| Compound | Space group | System | Theory | Remark | Result | measured |
|---|---|---|---|---|---|---|
| Sc4YGd3O12 | No. 6 | - | SevenNet-l3i5+D3(BJ) (machine-learned potential) | - | Voigt–Reuss–Hill shear modulus 75.52 GPa; aggregate Young's modulus Y (VRH) 196.5 GPa; frequency of the highest optical mode at Γ in the computed cell 652.7 cm⁻¹; alloy formation enthalpy from the Pnma parent compounds GdScO3 and YScO3 0.224 meV per atom; Voigt-Reuss-Hill Poisson ratio ν_VRH 0.301; polycrystalline longitudinal sound velocity 6.532 km/s | - |
| PtRhSr2N | No. 123 | O_N defect, O doping level: 25% | LDA | - | D(E) averaged from about 0.4 eV below to about 0.4 eV above EF 0.377 states/eV per atom | - |
| scheelite-type CaMoO4 | I41/a | Sr substituting for Ca, 25% Sr | DD-PBE0 | - | theoretical largest spacing between adjacent energy levels near the Fermi level 6.149 eV; theoretical gap between the highest occupied and lowest unoccupied levels 6.149 eV | undoped CaMoO4 (tetragonal scheelite, I41/a): band gap 4.5 eV (single crystal, optical absorption) |
| YbCu2 | P63/mmc | Pd substituting for Cu (site 1 of 2), 1 in 24 | HSE06 | doubtful | D(E) averaged from about 0.4 eV below to about 0.4 eV above EF 0.403 states/eV per atom | - |
| gamma-tellurium(IV) oxide | - | - | r2SCAN | - | mean atomic volume 15.8 Å3/atom | volume 15.23 Å³/atom (diffraction) |
| NbRhAu | I4mm | - | OFR2 | - | D(E) averaged from about 0.2 eV below to about 0.2 eV above EF 0.620 states/eV per atom; ⟨vF⟩ 3.608 10⁵ m/s | - |
| CdZn5S2Se4 | P1 | As substituting for Se (site 2 of 4), 1 in 8 | PBEsol | - | ΔE_sub 1.90 eV | - |
| CdCaPH | No. 186 | - | PBEsol | - | elastic modulus C13 33.11 GPa; elastic modulus C33 78.29 GPa; elastic modulus C44 41.25 GPa; Voigt-Reuss-Hill Poisson ratio ν_VRH 0.226; polycrystalline longitudinal sound velocity 5.050 km/s; polycrystalline transverse sound velocity 3.005 km/s | - |
| HfAs | R3m | Ta substituting for Hf (site 2 of 2), 1 in 14 | optB86b-vdW | doubtful: it includes the strain energy of another functional's geometry | ΔE_sub 1.58 eV | - |
| SnAgAsTe3 | No. 11 | - | r2SCAN | - | unit-cell parameter a 8.851 angstrom; lattice parameter b 4.168 angstrom; unit-cell parameter c 9.800 angstrom; lattice parameter β (conventional cell) 101.1 ° | - |
| LaPt2Ag3 | P6/mmm | neutral Ag-on-Pt antisite, 36-atom cell | vdW-DF-C09 | - | D(E) averaged from about 0.4 eV below to about 0.4 eV above EF 0.372 states/eV per atom | - |
| Pt3Se4Te2 | Cm | - | LDA | doubtful: it includes the strain energy of another functional's geometry | ΔEf -0.40 eV per atom | - |